Calculated properties

MgZn3S2Se2 [P3m1], at 2 GPa | WC | average electron effective mass 0.15 m_0
ordered W0.5Mo0.5SiC2 [P3m1], (0001) biaxial strain, ε = -0.5% | DFT-PBEsol | theoretical E_gap 0.0 eV
Ru2FeSn [Fm-3m] | DFT-PBEsol | elastic modulus C12 176.9 GPa | elastic modulus C44 116.3 GPa | max. atomic spin moment ms 3.066 Bohr magnetons | Poisson's ratio (Voigt–Reuss–Hill average) 0.314 | isotropic aggregate VP 5.717 km/s | transverse elastic wave velocity in the polycrystal 2.979 km/s [experimental value: ordered moment 3.16 μB (for Fe, at 15 K, by neutron diffraction, on a powder)]
alpha-cristobalite GeO2 [P41212], +2.4% biaxial strain in the (001) plane | PBE+D3(BJ) | atomic volume 15 Å³/atom [experimental value: unstrained GeO2 (P42/mnm): volume 9.26 Å³/atom (diffraction)]
MgZnO2 [P-6m2], +0.8% uniaxial strain along [0001] | DFT-PBEsol | energy difference ΔE with respect to the unstrained lattice 0.313 meV atom⁻¹ | uniaxial stress (tension positive) 1.247 GPa
HfZrTi2Si2Ge2 [Pm], -3% biaxial strain in the (100) plane | DFT-r2SCAN | distance from Ti to its farthest first-shell neighbor 2.917 Å | relative change in the (100) interplanar spacing 2.879 %
HfSiC2 [P63mc] | PBE0 | theoretical direct band gap 2.549 eV
ScBP2 [P-3m1] | PBE+D3(BJ) | E_f -0.6 eV per atom
NiGa2Se4 [I-42m], +1% biaxial strain parallel to (001), zero out-of-plane strain | SevenNet-0 (machine-learned potential) | energy difference ΔE with respect to the unstrained lattice 1.157 meV atom⁻¹ | average in-plane stress (tensile positive) 0.758 GPa
Ge5Si6C5 [Cm], under 4 GPa pressure | DFT (LDA) | lattice parameter a 14.84 Å | unit-cell edge length b 3.311 Å | lattice parameter c 11.25 Å | crystallographic density Dx 4.493 g/cc | average nearest-neighbour interatomic distance 1.946 Å | shortest C–neighbor distance in the first coordination shell 1.843 Å
Pt2S2SeTe [P3m1] | DFT-PBE (remark: doubtful: it includes the strain energy of another functional's geometry) | E_f 0.1 eV per atom
Mn2SnMoO7 [Cm] | DFT (LDA) (remark: doubtful: the gap is so narrow that the bands may be inverted) | direction-averaged hole mass mh (harmonic mean) 1.594 m_0
Pb2AsVO6 [Pmm2], constrained to the Pb2AsTaO6 lattice | DFT-PBEsol | average nearest-neighbour interatomic distance 1.943 Å | mean distance d_avg of the 5 nearest atoms from the V site 1.893 Å
GaAs [Fm-3m], constrained to the InAs lattice | DFT-PBE | average nearest-neighbour interatomic distance 2.875 Å | mean distance d_avg of the 6 nearest atoms from the Ga site 2.875 Å
alpha-GeS, +3.6% biaxial strain parallel to (100), zero out-of-plane strain | DFT (LDA) | softest optical mode frequency at q = 0 (negative if unstable) 48.04 cm⁻¹
CdZn2Te3 [P3m1], +2% uniaxial strain along [1-100], other dimensions held | DFT (LDA) | direction-averaged hole mass mh (harmonic mean) 0.175 m_0 | energy difference ΔE with respect to the unstrained lattice 2.910 meV atom⁻¹ | uniaxial stress (tension positive) 1.567 GPa
ordered Ga0.5Al0.5P [P3m1], -1.5% axial strain in the [11-20] direction | GFN1-xTB (tight binding) | energy difference ΔE with respect to the unstrained lattice 1.613 meV atom⁻¹ | uniaxial stress (tension positive) -1.603 GPa
NbW2Mo [P2/m], (001) biaxial strain, ε = -1% | SevenNet-0 (machine-learned potential) | energy difference ΔE with respect to the unstrained lattice 2.783 meV atom⁻¹ | average in-plane stress (tensile positive) -2.763 GPa
tetragonal CsPb2Br5 | DFT-PBE | lattice parameter a 8.603 Å | lattice parameter c 16.07 Å | crystallographic density Dx 5.289 g/cc | average nearest-neighbour interatomic distance 3.072 Å [experimental value: a = 8.48, c = 15.25 Å (body-centered tetragonal, 300 K)]
L12 YAl3 | DFT-r2SCAN | DOS near EF (about ±0.2 eV) 0.279 states/eV per atom | average vF 8.709 10⁵ m/s | arithmetic mean of the Voigt and Reuss shear moduli 69.05 GPa | Hill-averaged Young's modulus 161.6 GPa | elastic modulus C11 171.5 GPa | elastic modulus C12 36.66 GPa
ordered In0.5Al0.5As0.5P0.5 [Pmm2], -1% axial strain in the [100] direction | PBE0@PBE | theoretical E_gap 2.2 eV
Sc5Al2N7 [C2/m], (001) biaxial strain, ε = -1.5% | revPBE | theoretical E_gap 0.4 eV
SnSi2O6 [C222], +3% axial strain in the [010] direction | DFT-PBEsol | atomic volume 16 Å³/atom
NiPt [P3m1], (11-20) biaxial strain, ε = +1.6% | DFT-PBE | relative change in the (11-20) interplanar spacing -1.153 %
LaLuAl2O6 [Imm2] | PBE0@PBE | theoretical E_gap 7.1 eV
WMoO4 [P-6m2] | optB88-vdW (remark: without LO-TO splitting) | top zone-centre optical mode 717 cm⁻¹
GeSi5C5Sn [P3m1], (0001) biaxial strain, ε = +2.4% | rev-vdW-DF2 | lattice parameter a 3.164 Å | lattice parameter c 18.80 Å | crystallographic density Dx 3.990 g/cc | average nearest-neighbour interatomic distance 1.992 Å | shortest Ge–neighbor distance in the first coordination shell 2.501 Å | distance from Ge to its farthest first-shell neighbor 2.501 Å
B3AlN2As2 [P3m1] | DFT-PBE | E_f -0.2 eV per atom
Zr6TiN7 [R-3m] | PET-OMat-S (machine-learned potential) | E_f -1.8 eV per atom
Sn2GeSe6 [P-31m], +1.2% biaxial strain in the (0001) plane | MACE-MPA-0+D3(BJ) (machine-learned potential) (remark: without LO-TO splitting) | top zone-centre optical mode 205 cm⁻¹
ZrHfSi2 [Pmc21] | DFT-PBE | DOS near EF (about ±0.2 eV) 0.242 states/eV per atom
TlInSSe [P4/mmm], at 2 GPa | WC | DOS near EF (about ±0.2 eV) 0.473 states/eV per atom | average vF 7.596 10⁵ m/s